Simulation summary

Al₃Ga₄NP₆ (#160) / evGW0@r2SCAN / computed lowest direct bandgap 1.430 eV
SnTi₂Zn₂O₈ (#12) / HSE06 / volume per atom 11.6 Å³/atom
Ni₂Sr₂SiGe₅ (#38) / MACE-MPA-0 (machine-learned potential) / bulk modulus B0 75 GPa
AgLiB₂S₄ (#82) / TM / computed band gap 2.04 eV
anti-Ruddlesden–Popper Ca₄As₂O (#139), (100) in-plane biaxial strain of -0.75% / PET-MAD-S 1.6 (machine-learned potential) / volume per atom 22.3 Å³/atom
Pd₆MnTa (#123) / PBEsol+DMFT / largest persistent d-electron local moment in the paramagnet 4.155 Bohr magnetons / max. instantaneous d moment 4.225 Bohr magnetons
Cs₃H₂F (#164) / evGW0@r2SCAN / optical absorption threshold at 10 per micron 5.780 eV / reflectance R at λ = 589 nm 4.876 % / index of refraction n for 589 nm light 1.567 / extinction coefficient κ (λ = 589 nm) 0.000 / index of refraction n for 193 nm light 1.823 / extinction coefficient κ (λ = 193 nm) 0.277
In₆ScMg (#123) / PET-OMat-S (machine-learned potential) / lowest zone-center optical phonon frequency (negative if imaginary) 50.68 cm-1
TlC₄O₂F₂ (#2), -1.5% axial strain in the [010] direction / r2SCAN / cell length a 3.687 Å / cell parameter along the b axis 6.683 Å / unit cell dimension c 10.16 Å / crystal density 4.473 g cm⁻³ / mean distance to the closest neighbouring atom 1.483 Å / d_min(Tl–first shell) 2.776 Å; vs lab value: TlC4O2F2 (P-1): a = 3.718, b = 6.76, c = 10.202 Å (293 K, X-ray diffraction, on the paper's own axes)
ZnHg₃Se₂Te₂ (#160) / PET-OMat-S (machine-learned potential) / volume per atom 32.0 Å³/atom
Sc₂STe₂ (#166), (0001) in-plane biaxial strain of +1.6% / HSE06 / computed lowest direct bandgap 1.699 eV
Pd₅NiC₂ (#5) / HSE03 / computed band gap 0.00 eV
TiNb2Si2 (P4/mbm), -2.25% biaxial strain in the (001) plane / PBEsol / mean density of states in a window of roughly ±0.2 eV centred on EF 0.279 states/eV per atom / strain energy Es 19.39 meV atom⁻¹ / mean biaxial stress (tension positive) -9.322 GPa
Sc₅GeTe₄ (#87), sheared by +4.5% between the [100] and [001] axes / OFR2 / mean density of states in a window of roughly ±0.2 eV centred on EF 0.642 states/eV per atom
TiSc₃O (#221) / HSE06 (remark: not the ground state) / net magnetization 0.69 μB per atom
InMn₅ (#65) / PBEsol+DMFT / largest persistent d-electron local moment in the paramagnet 3.194 Bohr magnetons / max. instantaneous d moment 3.421 Bohr magnetons